Simulation summary

| compound | space group | case | theory | remark | result | measured |
|---|---|---|---|---|---|---|
| MnCo2 | P-3m1 | (0001) surface, 5.9 Å film | DFT-PBEsol | doubtful | average DOS within approximately ±0.2 eV of the Fermi level 1.548 states/eV per atom | - |
| baddeleyite-type TaNO (001) surface | - | film 7.7 angstroms in thickness | PBE0@PBE | - | IP 8.03 eV | - |
| Heusler LiIrGa$_{2}$ | - | - | DFT-r2SCAN | - | lattice constant a 6.030 angstrom; volumetric mass density 10.26 g/cm³; average nearest-neighbor distance 2.611 angstrom; minimum interatomic distance 2.611 angstrom | a = 6.032 Å (295 K, powder X-ray diffraction) |
| RbReO4 | C2/c | Tc substituting for Re, 1 in 4 | HSEsol | - | computed maximum gap around the Fermi energy 5.114 eV; computed ε(lowest unoccupied) − ε(highest occupied) 5.114 eV | - |
| WMoGeSi3 | Amm2 | - | PET-MAD-S 1.6 (machine-learned potential) | without LO-TO splitting | maximum zone-center phonon frequency (no LO-TO splitting) 412 cm⁻¹ | - |
| Cd2SSe | P-4m2 | P substituting for Se, 1 in 8 | DFT-r2SCAN | - | substitution energy E$_{sub}$ 2.43 eV | - |
| hafnium(IV) selenide | - | Br atom occupying a Se lattice site ($\mathrm{Br_{Se}}$) in a sheet, 7.14% Br substitution | DFT-PBEsol | doubtful | net magnetic moment of the simulation cell (spin only) 0.497 μ_B; largest atomic spin magnetic moment 0.038 μ_B | - |
| hafnium zirconium nitride Hf$_{5}$ZrN$_{6}$ | P$\bar{3}$m1 | neutral Zr on the Hf site ($\mathrm{Zr_{Hf}}$) (site 2 of 3), 36-atom supercell | DFT-PBE | - | mean outward NN displacement Δr around the defect 0.041 angstrom; largest host-atom relaxation distance 0.041 angstrom | - |